Calculated properties

r2SCAN meta-GGA predicts that Ti2Ni2Al [P42/mnm] has a zz component of the Ni electric-field-gradient tensor in its principal axis system of 3.84 ×10²¹ V/m², an asymmetry parameter η of the Ni EFG tensor of 0.36, a Ni quadrupolar coupling constant CQ (absolute value) of 15.0 MHz, a highest Ni NQR frequency of 7.68 MHz, a zz component of the Al electric-field-gradient tensor in its principal axis system of 2.06 ×10²¹ V/m² and an asymmetry parameter η of the Al EFG tensor of 0.00.

Experimentally, ZnCN2 (I-42d) has a band gap of 4.32 eV (indirect gap). HSE06 hybrid DFT predicts that ZnCN2 [I-42d] has a computed smallest valence-to-conduction band separation at the same k-point of 5.30 eV and a computed band gap with SOC of 4.90 eV.

r2SCAN meta-GGA gives CuS3Br [Pmna] a m*_DOS (electrons) of 1.5 m₀, a NC (300 K) of 4.4e+19 per cm³, an energy of the next conduction band above the lowest one of 0.00 eV, a mh* of 2.5 m₀, a hole DOS effective mass of 2.7 m₀ and a NV (300 K) of 1.1e+20 per cm³.

r2SCAN meta-GGA predicts that orthorhombic Mn₂Ni₅Sn [Pbam] has a spontaneous magnetization of 1.21 T and a spin polarization ratio at the Fermi level of 2 %.

r2SCAN meta-GGA gives orthorhombic ScZr₂Ag [Pmma] a zz component of the Sc electric-field-gradient tensor in its principal axis system of -1.94 ×10²¹ V/m², an asymmetry parameter η of the Sc EFG tensor of 0.22, a Sc quadrupolar coupling constant CQ (absolute value) of 10.3 MHz, a highest Sc NQR frequency of 2.20 MHz, a zz component of the Ag electric-field-gradient tensor in its principal axis system of -0.39 ×10²¹ V/m² and an asymmetry parameter η of the Ag EFG tensor of 0.10.

r2SCAN meta-GGA predicts that GdAgGe [P-62m] has a zz component of the Gd electric-field-gradient tensor in its principal axis system of 7.26 ×10²¹ V/m², an asymmetry parameter η of the Gd EFG tensor of 0.43, a Gd quadrupolar coupling constant CQ (absolute value) of 223 MHz, a highest Gd NQR frequency of 115 MHz, a zz component of the Ag electric-field-gradient tensor in its principal axis system of -1.58 ×10²¹ V/m² and an asymmetry parameter η of the Ag EFG tensor of 0.34.

r2SCAN meta-GGA predicts that orthorhombic Eu₂TiSbO₇ [Ima2] has a computed band gap with SOC of 0.00 eV.

r2SCAN meta-GGA predicts that Pb2OF2 [P42/nmc] has a zz component of the F electric-field-gradient tensor in its principal axis system of 1.80 ×10²¹ V/m² and an asymmetry parameter η of the F EFG tensor of 0.37.

r2SCAN meta-GGA predicts that monoclinic La₈CoRuRh₂ [P2/m] has a 4d orbital population per Ru atom (occupied states) of 7.4, a centre of gravity of the occupied Ru 4d states with respect to the Fermi energy of -2.14 eV, a 4d orbital population per Rh atom (occupied states) of 8.3 and a centre of gravity of the occupied Rh 4d states with respect to the Fermi energy of -2.90 eV.

r2SCAN meta-GGA gives rhombohedral Mg₅Ag [R32] a NN Mg–Ag separation of 3.04 Å and a nearest-neighbour spacing d(Mg–Mg) of 3.06 Å.

r2SCAN meta-GGA gives tetragonal La₂Pd₃InGa₄ [P4̄m2] an interband ε2 at 3 eV of 8.8 and an interband ε2 at 5 eV of 7.1.

r²SCAN+rVV10 predicts that monoclinic SrTeSe₂ [Pm] has an E above hull of 56 meV atom⁻¹, a cohesion energy of 3.62 eV atom⁻¹, a volumetric mass density of 5.10 g/cm³ and an E_form (SOC) of -1.160 eV atom⁻¹.

r²SCAN+rVV10 predicts that As2P [C2/m] has a formation energy per atom of 0.07 eV atom⁻¹.

r2SCAN meta-GGA gives monoclinic VFe₂Pt₂ [C2/m] an absolute value of the spin moment μS at the V site (SOC included) of 1.75 Bohr magnetons, an absolute value of the spin moment μS at the Fe site (SOC included) of 3.14 Bohr magnetons, an absolute value of the spin moment μS at the Pt site (SOC included) of 0.22 Bohr magnetons and a total spin moment (SOC included) of 4.53 μB per formula unit.

r2SCAN meta-GGA predicts that tetragonal SrCaLa₂Pt [P4/mmm] has an average volume per atom of 39.3 A^3/atom.

r²SCAN+rVV10 predicts that the 237Np Mössbauer parameters of monoclinic K₂NpSbSe₄ [P2/m] has an isomer shift at Np nuclei (NpAl₂ standard) of 23 mm/s.

r2SCAN meta-GGA gives orthorhombic CuZrSnS₄ [Imma] a Zr quadrupolar coupling constant CQ (absolute value) of 12.1 MHz, a highest Zr NQR frequency of 3.46 MHz, a zz component of the Sn electric-field-gradient tensor in its principal axis system of 2.23 ×10²¹ V/m² and an asymmetry parameter η of the Sn EFG tensor of 0.48.

r2SCAN meta-GGA predicts that cubic Ba₂YSnO₆ [Fm3̄m] has a bare plasma frequency ωpl of 1.66 eV, a √⟨v_F²⟩ of 1.68 ×10⁵ m/s, a product of resistivity and mean free path of 33.2 ×10⁻¹⁶ Ω m² and a current spin polarization of -100 %.

r²SCAN+U+rVV10 shifted to the HSE06 gap gives monoclinic MnGeCl₄ [C2/m] a refractive index n (λ → ∞) of 2.04, an electronic part of the relative permittivity (εel) of 4.14, a 589 nm refractive index of 2.10, an optical anisotropy Δn in the long-wavelength limit of 0.118, a birefringence (λ = 589 nm) of 0.133 and a reciprocal dispersive power of 21.

r2SCAN meta-GGA predicts that tetragonal Ca₂InSn [P4/mmm] has an interband ε2 at 3 eV of 9.1 and an interband ε2 at 5 eV of 5.5.

r2SCAN meta-GGA gives DyPtAs [P63/mmc] a mean interband ε″ (800–2500 nm) of 23.

r2SCAN meta-GGA gives FeCo7 [Pmmm] (remark: metallic, and in good metals electrons carry most of the heat) a ratio of bulk modulus to shear modulus of 2.39, a speed of longitudinal sound waves of 6.03 km s⁻¹, a speed of sound (transverse waves) of 3.12 km s⁻¹, an average sound velocity of 3.50 km s⁻¹, a θ_Debye of 469 K and a κph,min of 1.4 W/m-K.

r²SCAN+rVV10 gives tetragonal BaSrS₂ [P4/nmm] a G-modulus of 29.9 GPa, a Young modulus of 74.8 GPa, a Poisson ratio (ν) of 0.25, a volumetric mass density of 3.99 g/cm³, a bulk modulus −V(∂P/∂V) of 49.6 GPa and a universal anisotropic index of 0.81.

r2SCAN meta-GGA gives monoclinic CoNi₄Pt₃ [C2/m] a magnetic moment of 0.76 μB per atom.

r²SCAN+rVV10 predicts that La4Sb2PS [P2/m] has a mean atoms-in-molecules (AIM) basin volume for La of 23.5 Å3, a mean atoms-in-molecules (AIM) basin volume for Sb of 42.2 Å3, a mean atoms-in-molecules (AIM) basin volume for P of 34.0 Å3 and a mean atoms-in-molecules (AIM) basin volume for S of 31.1 Å3.

r2SCAN meta-GGA gives trigonal Cu₂GaAlO₄ [P3̄m1] an energy separation between the two highest valence bands of 0.00 eV.

r2SCAN meta-GGA gives trigonal AcScAu₂Ge₂ [P3̄m1] a NN Au–Ge separation of 2.58 Å, a NN Sc–Au separation of 2.94 Å and a NN Ac–Ge separation of 3.31 Å.

r2SCAN meta-GGA predicts that monoclinic Ta₂IrPd₆ [C2/m] has an interband ε2 at 0.5 eV of 86, an interband ε2 at 0.75 eV of 53, an interband ε2 at 1 eV of 40, an interband ε2 at 1.25 eV of 38, an interband ε2 at 1.5 eV of 33 and an interband ε2 at 2 eV of 26.

r2SCAN meta-GGA predicts that tetragonal TmFe₂Si₂ [I4/mmm] has a K0 of 134 GPa.

r2SCAN meta-GGA gives orthorhombic MnPd₆Ga₅ [Cmmm] a zz component of the Mn electric-field-gradient tensor in its principal axis system of -0.22 ×10²¹ V/m², an asymmetry parameter η of the Mn EFG tensor of 0.68, a Mn quadrupolar coupling constant CQ (absolute value) of 1.76 MHz and a highest Mn NQR frequency of 0.490 MHz.

r2SCAN meta-GGA gives hexagonal ScTi₃ [P6₃/mmc] a R(450 nm) of 58 %, a R(550 nm) of 58 %, a R(633 nm) of 57 % and a R(650 nm) of 57 %.

r²SCAN+rVV10 gives monoclinic Tl₅PuSe₄ [C2/m] an absolute value of the spin moment μS at the Pu site (SOC included) of 4.63 Bohr magnetons.